Pr<sub>2</sub>GeCl<sub>2</sub> (P-3m1, trigonal) | GGA-PBE | formation energy from the elements -1.7 eV atom⁻¹
ScY<sub>2</sub>H<sub>3</sub>Te<sub>3</sub> (P-6m2, hexagonal) | r²SCAN+rVV10 | formation energy from the elements -1.3 eV atom⁻¹
NiFe<sub>7</sub>N<sub>2</sub> (C2/m, monoclinic) | r²SCAN | formation energy from the elements -0.1 eV atom⁻¹
EuSO<sub>4</sub> (europium(II) sulfate) (I-4, tetragonal) | r²SCAN+rVV10 | formation energy from the elements -2.3 eV atom⁻¹
Ti<sub>2</sub>LaRbO<sub>6</sub> (Pmm2, orthorhombic) | r²SCAN | formation energy from the elements -3.3 eV atom⁻¹
A-site-ordered perovskite Cr<sub>4</sub>Mn<sub>3</sub>LaO<sub>12</sub> | HSE | formation energy from the elements -2.4 eV atom⁻¹
MgC<sub>2</sub> (magnesium acetylide) (P4<sub>2</sub>/mnm, tetragonal) | GGA-PBE | formation energy from the elements 0.4 eV atom⁻¹ [observed: formation enthalpy 21 kcal/mol (298 K)]
ScPd (Pnma) | r²SCAN | formation energy from the elements -0.9 eV atom⁻¹ [observed: ScPd (Pm-3m): formation enthalpy -178 kJ/mol, or -0.925 eV per atom (give or take 0.023, by direct synthesis calorimetry)]
Co<sub>2</sub>Li<sub>3</sub>O<sub>5</sub> (P-1, triclinic) | r²SCAN+U | formation energy from the elements -1.7 eV atom⁻¹
MoKF<sub>4</sub> (Cmcm, orthorhombic) | r²SCAN+U | formation energy from the elements -2.9 eV atom⁻¹
TaNF (P2<sub>1</sub>/c, monoclinic) | r²SCAN | formation energy from the elements -2.0 eV atom⁻¹
ErBr<sub>3</sub> (erbium(III) bromide) (R-3, rhombohedral) | optB86b-vdW | formation energy from the elements -1.9 eV atom⁻¹ [observed: formation enthalpy -205 kcal/mol (298 K)]
BaSO4 (F-43m) | HSE | formation energy from the elements -2.2 eV atom⁻¹ [observed: BaSO4 (barite, Pnma): formation enthalpy -1465 kJ/mol (298 K)]
AuTlBrCl (Ima2, orthorhombic) | r²SCAN | formation energy from the elements -0.7 eV atom⁻¹
Cs2PbSn (Cc) | r²SCAN+rVV10 | formation energy from the elements -0.4 eV atom⁻¹
NbBr<sub>3</sub>F<sub>6</sub> (C2, monoclinic) | r²SCAN+rVV10 | formation energy from the elements -2.1 eV atom⁻¹